DFT results

Within GGA-PBEsol, Bi2NbVO8 (space group I-4m2) is found to have a bulk modulus of 122 GPa.

Within GGA-PBE, CdMgS$_4$Zn$_2$ (space group No. 160) is found to have a bulk modulus of 60 GPa.

Within vdW-DF-C09, CdH$_4$MgO$_4$ (space group No. 12) is found to have a bulk modulus of 65 GPa.

When Mo (Im-3m) is measured, the bulk modulus is 272.5 GPa (298 K, isothermal). Mo was studied in DFT-LDA, where its bulk modulus equals 302 GPa.

Within PBE+D3, GaLiSSe (space group No. 8) is found to have a bulk modulus of 42 GPa.

Within SevenNet-0 (machine-learned potential), Cs6OBr3Cl (space group R-3c) is found to have a bulk modulus of 11 GPa.

GeHfO$_8$SiZr (space group No. 82) was studied in MACE-MPA-0 (machine-learned potential), where its bulk modulus equals 217 GPa.

Within PET-OMat-S (machine-learned potential), Cd$_2$Hg$_3$SeTe$_4$ (space group No. 8) is found to have a bulk modulus of 34 GPa.

Within GFN1-xTB (tight binding), Bi8Te5Se (space group P2/m) is found to have a bulk modulus of 72 GPa.

Within MACE-MPA-0 (machine-learned potential), SnGeSi2O8 (space group P-1) is found to have a bulk modulus of 233 GPa.

Within PET-OMAD-S+D3(BJ) (machine-learned potential), AlAsIn$_3$Sb$_3$ (space group No. 160) is found to have a bulk modulus of 52 GPa.

SnGeSSe (space group Pmn21) was studied in DFT-LDA, where its bulk modulus equals 40 GPa.

CIn$_2$O (space group No. 156) was studied in GGA-PBE, where its bulk modulus equals 96 GPa.

In experiments on NZr (Fm-3m), the bulk modulus is 216 GPa (single crystal, from measured single-crystal elastic constants). rocksalt NZr (space group No. 225) was studied in GGA-PBEsol, where its bulk modulus equals 271 GPa.

Within GGA-PBE, Ru2PAs (space group Pmc21) is found to have a bulk modulus of 166 GPa.

As measured, AlAs (zincblende, F-43m) has a bulk modulus of 77 GPa. B1 AlAs was studied in GGA-PBEsol, where its bulk modulus equals 89 GPa.

N$_6$Sc$_5$Y (space group No. 12) was studied in PET-OMAD-S (machine-learned potential), where its bulk modulus equals 193 GPa.

Within PET-MAD-S 1.6 (machine-learned potential), PbSiGe2 (space group R3m) is found to have a bulk modulus of 55 GPa.

Within PET-OMAD-S (machine-learned potential), CGe$_2$Si$_2$Sn (space group No. 44) is found to have a bulk modulus of 90 GPa.

Ga3Al3As3Bi2Sb (space group Cm) was studied in GGA-PBE, where its bulk modulus equals 51 GPa.

Al$_2$LiNaO$_4$ (space group No. 12) was studied in GGA-PBEsol, where its bulk modulus equals 144 GPa.

CGe$_2$Si$_4$Sn (space group No. 156) was studied in PET-MAD-S 1.6 (machine-learned potential), where its bulk modulus equals 84 GPa.

Ga$_2$PdPt$_5$ (space group No. 139) was studied in MACE-MPA-0 (machine-learned potential), where its bulk modulus equals 197 GPa.

Within PET-MAD-S 1.6 (machine-learned potential), Al$_5$As$_2$GaSb$_4$ (space group No. 6) is found to have a bulk modulus of 55 GPa.